Computed values

| Compound | Symmetry | System | Method | Remark | Result | experimental value |
|---|---|---|---|---|---|---|
| SnSeTe | P3m1 | at 2 GPa | PBE+D3(BJ) | - | crystal density 6.895 g/cc; average nearest-neighbor distance 2.857 Å; average Sn-site bond length (6 nearest neighbors) 2.876 Å | - |
| ScLaO3 | R3c, No. 161 | - | SevenNet-0 (machine-learned potential) | - | mean atomic volume 13.8 A^3/atom | ScLaO3 (Pnma): volume = 13.31 Å³/atom (diffraction) |
| CdMnSe2 | Cm, No. 8 | -0.8% (010) biaxial strain | GGA-PBEsol | - | conduction-band effective mass 0.17 mₑ | - |
| Sn2GeSi3N8 | Pm, No. 6 | -3% (001) biaxial strain | HSE06@PBE | - | theoretical electronic band gap 3.34 eV | - |
| VCrMo4N6 | P3m1, No. 156 | - | LDA | doubtful: it includes the strain energy of another functional's geometry | E_form -1.18 eV per atom | - |
| Hf4WC5 | R-3m, No. 166 | - | GGA-PBEsol | - | theoretical electronic band gap 0.00 eV | - |
| In6PAs5 | P3m1, No. 156 | -2.4% (0001) biaxial strain | GFN1-xTB (tight binding) | without LO-TO splitting | highest phonon wavenumber at q = 0 (without LO–TO splitting) 345 cm⁻¹ | - |
| Ta3SbO10 | P4mm, No. 99 | - | PBE+U | - | conduction-band effective mass 0.88 mₑ | - |
| wurtzite GaP | - | - | GGA-PBE | doubtful | ε(0) 12.5 | GaP (zincblende, F-43m): static permittivity = 11.1 (298 K) |
| Y2ScInN4 | R3m, No. 160 | sheared by +2.25% between the [1-100] and [0001] axes | SevenNet-0+D3(BJ) (machine-learned potential) | - | E(ε) − E(0) 1.608 meV atom⁻¹; σ_shear 1.738 GPa | - |
| MgZn4O5 | R-3m | - | MACE-MPA-0 (machine-learned potential) | - | shear modulus (VRH average) 69.74 GPa; Young's modulus (Voigt–Reuss–Hill average) 184.6 GPa; elastic constant C11 285.7 GPa; elastic constant C12 125.6 GPa; elastic constant C13 111.1 GPa; elastic constant C33 299.5 GPa | - |
| Cd2STe | P-4m2, No. 115 | - | PET-OMat-S (machine-learned potential) | without LO-TO splitting | highest phonon wavenumber at q = 0 (without LO–TO splitting) 221 cm⁻¹ | - |
| In3AlN4 | Pm | -3% biaxial strain in the (001) plane | GFN1-xTB (tight binding) | - | mean atomic volume 15.5 A^3/atom | - |
| Ca5Ga2As6 | Pbam, No. 55 | +1.2% (100) biaxial strain | r²SCAN | - | E(ε) − E(0) 2.597 meV atom⁻¹; mean in-plane stress (negative in compression) 1.512 GPa | - |
| Heusler LiAg2Sn | - | - | GGA-PBEsol | - | density of states within about 0.2 eV of the Fermi energy 0.228 states/eV per atom; mean Fermi velocity ⟨vF⟩ 12.15 10⁵ m/s; free-carrier plasma energy averaged over all directions 7.094 eV; ρ0λ averaged over transport directions 11.90 10⁻¹⁶ Ω m² | - |
| Sn2PtSSe5 | - | sheet, +1.5% biaxial strain in its plane | LDA | doubtful | VBM depth below vacuum 6.01 eV | - |